First-principles data

When Ti3Ta2C4 (P-3m1) is calculated with the RPA on the bulk modulus (on r2SCAN's orbitals), the B_RPA is 259 GPa. When Sc5CS4 (I4/m) is calculated with the RPA on the bulk modulus (on r2SCAN's orbitals), the B_RPA is 106.9 GPa. When SnTaS2 (P63/mmc) is calculated with the RPA on the bulk modulus (on r2SCAN's orbitals), the B_RPA is 84.1 GPa. We ran the RPA on the bulk modulus (on r2SCAN's orbitals) on BaZn(BO3)F (P-6) and found that its B_RPA is 93.5 GPa. When YNiSn (P-62m) is calculated with the RPA on the bulk modulus (on r2SCAN's orbitals), the B_RPA is 106 GPa. We ran the RPA on the bulk modulus (on r2SCAN's orbitals) on NiSi2 (Fm-3m) and found that its B_RPA is 148 GPa. We ran the RPA on the bulk modulus (on r2SCAN's orbitals) on chalcopyrite lithium indium diselenide and found that its B_RPA is 36 GPa. When rock-salt SnTe (Fm-3m) is calculated with the RPA on the bulk modulus (on r2SCAN's orbitals), the B_RPA is 48 GPa. Measurements on SnTe (Fm-3m) find a bulk modulus of 37.8 GPa (isotropic average of measured elastic constants). We ran the RPA on the bulk modulus (on r2SCAN's orbitals) on Hf3ZnO (Cmcm) and found that its B_RPA is 159 GPa. We ran the RPA on the bulk modulus (on r2SCAN's orbitals) on ZnBeTe2 (P-4m2) and found that its B_RPA is 57.1 GPa. When chalcopyrite cadmium tin phosphide (I-42d) is calculated with the RPA on the bulk modulus (on r2SCAN's orbitals), the B_RPA is 69.3 GPa. We ran the RPA on the bulk modulus (on r2SCAN's orbitals) on ordered Mg0.5Cd0.5Se (P-4m2) and found that its B_RPA is 53.6 GPa.